Simulation summary

* NbMoSe₄ (space group Pmma): GAM (remark: doubtful: it includes the strain energy of another functional's geometry) energy relative to the Pmmn order -0.142 meV/atom
* WSe₂ (space group P6̄m2), -1.5% biaxial strain in the (0001) plane: HSE06+D3 calculated smallest direct gap 2.325 eV, energy relative to the unstrained cell 7.538 meV/atom, mean in-plane stress, positive in tension -3.886 GPa [experiment: unstrained WSe2 (P63/mmc): smallest direct gap 1.62 eV (300 K, piezoreflectance)]
* BaSrAg2Au2Sn2Se8 (space group P2), +2% biaxial strain in the (001) plane: r2SCAN calculated band gap 0.46 eV
* WAl8 (space group I4/mmm), -1% biaxial strain in the (001) plane: r2SCAN density of states within about 0.2 eV of the Fermi level 0.466 states/eV per atom, energy relative to the unstrained cell 1.965 meV/atom, mean in-plane stress, positive in tension -1.994 GPa